CaGa2Se4 (No. 82) by DFT (r2SCAN) → volume 26.7 Å³/atom; vs lab value: CaGa2Se4 (Fddd): volume 25.00 Å³/atom (diffraction)
Sb (No. 221) by PET-OMAD-S (machine-learned potential) → volume 28.7 Å³/atom; vs lab value: volume 31.55 Å³/atom (diffraction)